Calculated properties

Crystal, Symmetry, Case, Theory, Volume [Å³/atom], expt.
AgY3, P4/mmm, -, GGA-PBEsol, 27.2, -
Ge3Se4O2, P1, +1.2% biaxial strain in the (010) plane, GGA-PBEsol, 22.8, -
Zn3Cd2HgTe6, P3m1, -, rVV10, 33.3, -
Al3PtNb2, Cmmm, -, r²SCAN, 15.9, -
ordered Mo0.375W0.625, Cmmm, -, PET-OMat-S (machine-learned potential), 16.0, -
CrF6, R-3, at 4 GPa, vdW-DF3-opt2, 10.9, -
A15 AlV3, -, -, GAM, 13.9, -
La2PtRhP2, P-6m2, -, MS2, 20.5, -
In2SrBa2As2P2, Cm, -, r²SCAN, 29.4, -
CuPdAsSe, P4/nmm, -, DFT-LDA, 21.0, -
Cu3Au-type Pt3Mn, -, -, HSE, 15.0, volume 14.80 Å³/atom (diffraction)
Ge2Si, I4/mcm, -, r2SCAN+SOC, 17.7, -
cubic perovskite FeBaO3, -, "(111) biaxial strain, ε = -1.2%", HSE, 12.0, "unstrained FeBaO3 (R3m): volume 13.08 Å³/atom (293 K, diffraction)"
Ag3ZnPt4La2, C222, "(100) biaxial strain, ε = -2%", r2SCAN+SOC, 20.1, -
AuIn2ScO6, P-1, -, optB88-vdW, 12.4, -
Au3Al, Pm-3m, -, HISS, 16.8, -
RbK3Ge2As4, Cm, -, MACE-MPA-0+D3(BJ) (machine-learned potential), 30.5, -
NiReNb10, I4/mmm, -, DFT-LDA, 16.4, -
Ta3N2, R-3c, -, rSCAN, 12.3, -
VMo2ZrSi4, Pmm2, -, GGA-PBEsol, 14.8, -
ZnIrSr2, Amm2, -, r²SCAN, 27.8, -
PtZrGe, F-43m, at 4.5 GPa, HSE, 18.9, "PtZrGe (Pnma) at ambient pressure: volume 16.91 Å³/atom (295 K, diffraction)"
CsClF6, R-3m, -, HSE, 19.2, -
Cd3Zn2S4Se, R3m, -, HSE, 23.8, -